crystal, space group, system, observed, theory, remark, result
K2ThIBr5, "Cm, No. 8", -, -, rVV10, -, formation energy -2.0 eV per atom
Rb4Br3I, "Cmmm, No. 65", -, -, DFT-PBEsol, -, mean electronic relative permittivity 2.665; long-wavelength refractive index (mean over directions) 1.632
Pt4Cu3, "R3, No. 146", -, -, DFT (r2SCAN), -, formation energy -0.1 eV per atom
HAlSe2, "Cm, No. 8", -, -, DFT (LDA), -, volume 19 Å³ per atom
RbLi2Sb, "Fm-3m, No. 225", -, -, SevenNet-l3i5 (machine-learned potential), -, lowest optical phonon at the zone centre (negative if imaginary) 79.97 cm⁻¹
Y3PdAg2, P-3m1, -, -, DFT (LDA), -, density of states within about 0.2 eV of the Fermi level 0.679 states/eV per atom
η-Ti3N2, "R-3m, No. 166", -, -, DFT (r2SCAN), without LO-TO splitting, highest zone-center phonon frequency 545 cm⁻¹
In3GaSeS3, "Pm, No. 6", biaxially strained by -2% in the (001) plane, -, hybrid DFT (HSE06), -, calculated band gap 2.5 eV
KLi2As, R-3m, on the lattice of KLi2P, -, hybrid DFT (HSE06), -, calculated band gap 1.0 eV
Sn4S2Se5Te, "P3m1, No. 156", -, -, r2SCAN+rVV10, -, density 5.602 g/cm³; mean distance to the nearest neighbour 2.695 Å; lattice constant a 3.812 Å; lattice constant c 25.01 Å; mean distance from the Sn site to its 6 nearest neighbours 2.710 Å
SrNiAuZn, R3m, -, -, DFT-PBEsol, -, volume 21 Å³ per atom
CsRbMgSe2, "I-4m2, No. 119", -, -, HSE12, -, calculated band gap 2.3 eV
Mg2Pt4Pd2B, I4/mmm, -, -, DFT (LDA), doubtful: it includes the strain energy of another functional's geometry, formation energy -0.6 eV per atom
BaInSiF, P4/nmm, -, -, DFT-PBEsol, -, formation energy -1.6 eV per atom
RbCdGaBr6, "P312, No. 149", -, -, DFT (r2SCAN), -, density 3.904 g/cm³; mean distance to the nearest neighbour 2.681 Å; lattice constant a 6.911 Å; lattice constant c 7.681 Å; mean distance from the Ga site to its 6 nearest neighbours 2.558 Å
InGaS2Se, Cm, -, -, hybrid DFT (HSE06), -, volume 26 Å³ per atom
LuScTi4Co6, I4/mmm, at 7.5 GPa, -, DFT-PBEsol, -, density of states within about 0.4 eV of the Fermi level 0.941 states/eV per atom; spin polarisation near the Fermi level -0.17 %; largest spin moment on one atom 0.106 μB
FrNaCuPo2, I-4m2, -, -, DFT-PBEsol, -, volume 33 Å³ per atom
Cd3Sn2SeTe4, "I4mm, No. 107", -, -, TASK, -, calculated band gap 0.0 eV
SrTiPt2Ga, "I-4m2, No. 119", biaxially strained by -1.5% in the (001) plane, -, DFT (LDA), -, "density of states within about 0.2 eV of the Fermi level 0.964 states/eV per atom; energy relative to the unstrained cell 3.078 meV/atom; mean in-plane stress, positive in tension -1.927 GPa"
Mg4ZnSe5, "R3m, No. 160", -, -, DFT-PBEsol, -, lowest optical phonon at the zone centre (negative if imaginary) 32.71 cm⁻¹; mean electronic relative permittivity 5.233; mean lattice thermal conductivity at 300 K 10.56 W/(m K); lattice thermal conductivity across the c axis at 300 K 11.64 W/(m K); mean lattice thermal conductivity at 300 K with a single isotope of each element 11.14 W/(m K); long-wavelength refractive index (mean over directions) 2.288
Pb4Se2STe, "Cmmm, No. 65", -, -, mTASK, -, calculated smallest direct gap 1.384 eV
W, Pm-3n, -2.4% biaxial strain in the (110) plane, -, DFT-PBEsol, -, "density of states within about 0.2 eV of the Fermi level 0.328 states/eV per atom; energy relative to the unstrained cell 31.32 meV/atom; mean in-plane stress, positive in tension -13.41 GPa"
TaNb4, "I4/mmm, No. 139", -, "Nb0.8Ta0.2 (alloy, Im-3m): electron–phonon coupling constant 0.77 (by McMillan's formula, McMillan formula with mu*=0.13)", DFT-PBEsol, -, lowest optical phonon at the zone centre (negative if imaginary) 60.34 cm⁻¹; resistivity from phonons at 300 K (in the basal plane) 18.09 μΩ cm; resistivity from phonons at 300 K (along c) 19.57 μΩ cm; electron-phonon coupling constant λ 1.237; electrons' mean free path at 300 K 2.563 nm